Computed values

Measurements on SiO2 (amorphous) find an electron affinity of 0.9 eV (300 K, approximate). GGA-PBE gives the (110) surface of stishovite (SiO2) (space group P42/mnm) (11.9 Å film) an electron affinity of 3.98 eV. GGA-PBEsol gives the (010) face of Ca4CTeI2 (space group C2/m, monoclinic) (slab thickness = 10.4 Å) an electron affinity of 1.76 eV. HSE06@PBE gives the (010) face of BaGa2As2 (space group P21/c, monoclinic) (slab thickness = 20.2 Å) an electron affinity of 3.38 eV. GGA-PBEsol predicts that a 2D sheet of MoSe2 has an electron affinity of 3.77 eV. Experimentally, Ta2O5 (phase not stated) has an electron affinity of 3.2 eV. HSE06@PBE gives the (100) surface of Ta2O5 (space group Pmmn) (7.7 Å film) an electron affinity of 3.18 eV. GGA-PBE gives the (100) face of ordered Sn0.5Ge0.5O2 (space group I-4m2, tetragonal) (slab thickness = 7.8 Å) an electron affinity of 5.33 eV. HSE predicts that the (11-20) surface of CaCd2As2 (space group P-3m1) (8.7 Å film) has an electron affinity of 3.45 eV. WC predicts that the (0001) face of hexagonal Na3Bi (space group P63/mmc, hexagonal) (slab thickness = 19.3 Å) has an electron affinity of 2.75 eV. Experimentally, the (110) surface of ZnS (F-43m) has an electron affinity of 3.8 eV ((110) face, photoemission ionisation energy minus band gap). DFT-LDA gives the (110) surface of zinc-blende ZnS (space group F-43m) (3.9 Å film) an electron affinity of 3.56 eV. GGA-PBE predicts that the (010) face of ordered GaP0.25As0.5Sb0.25 (space group Cm, monoclinic) (slab thickness = 6.2 Å) has an electron affinity of 4.68 eV. GGA-PBEsol gives the (010) face of ordered In0.25Al0.75As (space group Cm, monoclinic) (slab thickness = 4.1 Å) an electron affinity of 3.77 eV. Experiment gives ZrO2 (phase not stated) an electron affinity of 2.5 eV. PBE0@PBE gives the (001) face of monoclinic ZrO2 (space group P21/c, monoclinic) (slab thickness = 10.4 Å) an electron affinity of 2.43 eV. GGA-PBE gives the (11-20) face of CsLaNF (space group R3m, rhombohedral) (slab thickness = 5.8 Å) an electron affinity of 1.26 eV. HSE predicts that a neutral vacant Se site in a sheet of ordered GeS0.5Se0.5 (32 atoms per supercell) has an electron affinity of 3.46 eV. revPBE+D3(BJ) predicts that the (110) face of SnSeS (space group Imma, orthorhombic) (slab thickness = 5.3 Å) has an electron affinity of 4.41 eV. r²SCAN predicts that the (11-20) face of GaSbP6 (space group R3m, rhombohedral) (slab thickness = 7.3 Å) has an electron affinity of 4.54 eV.